First-principles data

Task: estimate the MACE-MPA-0 (machine-learned potential) result for Co2PdNi [P-6m2].
Answer: cell volume per atom 12 Å³/atom

Task: estimate the PBEsol result for Ga4PAs3 [Pm] (at 1 GPa).
Answer: cell volume per atom 22 Å³/atom

Task: estimate the PBEsol result for InGaNAs [P3m1].
Answer: cell volume per atom 19 Å³/atom

Q: What does r²SCAN give for LuBa2Cu3O6 [P4/mmm] (+2.4% uniaxial strain along [001])?
A: The cell volume per atom is 15 Å³/atom.
In the lab, unstrained LuBa2Cu3O6 (P4/mmm) shows a volume of 14.55 Å³/atom (diffraction).

Q: What does PBEsol give for Cu2InAlO4 [R-3m, no. 166] (under uniaxial strain of +1% in the [0001] direction)?
A: The cell volume per atom is 12 Å³/atom.

Q: What does SevenNet-l3i5 (machine-learned potential) give for AlB2-type ScB2 (under uniaxial strain of -1% in the [11-20] direction)?
A: The cell volume per atom is 10 Å³/atom.
When unstrained ScB2 (P6/mmm) is measured, the volume is 10.08 Å³/atom (diffraction).

Q: What does CHGNet 0.3.0 (machine-learned potential) give for spherocobaltite (CoCO3) (under uniaxial strain of +1.5% in the [0001] direction)?
A: The cell volume per atom is 10 Å³/atom.
In experiments on unstrained CoCO3 (R-3c), the volume is 9.37 Å³/atom (diffraction).

Task: estimate the PBE result for Sc2Ti5Ni21 [P-3m1, no. 164].
Answer: cell volume per atom 12 Å³/atom

Q: What does MACE-MPA-0 (machine-learned potential) give for PbPt2O3 [Cmmm]?
A: The cell volume per atom is 16 Å³/atom.

Task: estimate the r²SCAN result for KBi2 [Fd-3m, no. 227].
Answer: cell volume per atom 36 Å³/atom

Q: What does PBEsol give for TiBr2 [Fm-3m]?
A: The cell volume per atom is 23 Å³/atom.

Task: estimate the PBE result for rock-salt ScP [Fm-3m] (at 4 GPa).
Answer: cell volume per atom 18 Å³/atom
In the lab, ScP (Fm-3m) at ambient pressure shows a volume of 18.74 Å³/atom (diffraction).

Task: estimate the revPBE result for ZrTaCu2 [P4mm, no. 99] (2 GPa).
Answer: cell volume per atom 16 Å³/atom

Task: estimate the Stillinger-Weber (force field) result for HgZn3S3Se [P3m1, no. 156].
Answer: cell volume per atom 22 Å³/atom

Q: What does PET-OMAD-S (machine-learned potential) give for LiMg2Pt [Fm-3m] (-1% biaxial strain in the (001) plane)?
A: The cell volume per atom is 16 Å³/atom.

Q: What does PBE+D3(BJ) give for W4Se5Te3 [Cm, no. 8] (under uniaxial strain of +0.75% in the [001] direction)?
A: The cell volume per atom is 22 Å³/atom.

Task: estimate the PBE result for CoNi2Pd [Cmmm, no. 65].
Answer: cell volume per atom 12 Å³/atom

Q: What does PBE give for orthorhombic ZnSiN2 (under uniaxial strain of +3% in the [010] direction)?
A: The cell volume per atom is 11 Å³/atom.

Q: What does PBE give for LiCoF4 [P21/c] (-1% uniaxial strain along [010])?
A: The cell volume per atom is 11 Å³/atom.
In experiments on unstrained LiCoF4 (P21/c), the volume is 10.61 Å³/atom (diffraction).

Task: estimate the LDA result for HfTi3AlN3 [P-3m1, no. 164].
Answer: cell volume per atom 11 Å³/atom

Q: What does PET-OMat-S (machine-learned potential) give for MgCd5S6 [P31m, no. 157] (under uniaxial strain of +2% in the [0001] direction)?
A: The cell volume per atom is 26 Å³/atom.

Task: estimate the PBE+D3(BJ) result for 1T-NbTe2 [P-3m1, no. 164].
Answer: cell volume per atom 25 Å³/atom
When NbTe2 (C2/m) is measured, the volume is 26.20 Å³/atom (diffraction).

Q: What does PBEsol give for Si7C4Ge3 [Imm2]?
A: The cell volume per atom is 14 Å³/atom.

Q: What does PBEsol give for TiWO5 [Pm, no. 6]?
A: The cell volume per atom is 12 Å³/atom.